Calculated properties

| Compound | Space group | Case | Method | Remark | Result | expt. |
|---|---|---|---|---|---|---|
| orthorhombic In₂Al₂PAs₃ | Amm2 | - | PBEsol | - | density 4.533 g/cm³; mean distance to the nearest neighbour 2.472 Å; lattice constant a 4.126 Å; lattice constant b 8.225 Å; lattice constant c 11.64 Å; mean distance from In to its 4 nearest neighbours 2.595 Å | - |
| rhombohedral Pt₃CuAl₄ | R3 | Ag_Cu center, substitution level 1/4 | r2SCAN | doubtful | density of states within about 0.4 eV of the Fermi level 0.210 states/eV per atom | - |
| LiScS2 | P-6m2 | (11-20) surface, 4.3 Å film | r2SCAN | - | ionization potential 5.77 eV | - |
| rutile SnO2 | P42/mnm | (001) surface, 8.0 Å film | rigid-ion Morse (force field) | - | surface energy 2.57 J/m² | - |
| ferroelectric LiTaO3 | R3c | - | MACE-MPA-0 (machine-learned potential) | - | volume 10.9 Å³ per atom | volume 10.57 Å³/atom (293 K, diffraction) |
| monoclinic NaMnF₄ (001) | P2₁/c | 8.4-Å-thick slab | PBEsol+U | - | largest spin moment on one atom 3.791 μB | - |
| hexagonal PbHCl (112̄0) | P6₃/mmc | 5.9-Å-thick slab | PBEsol | - | ionization potential 4.17 eV | - |
| monoclinic Zr₂GeSi₃N₈ | Pm | - | PBE | - | volume 13.0 Å³ per atom | - |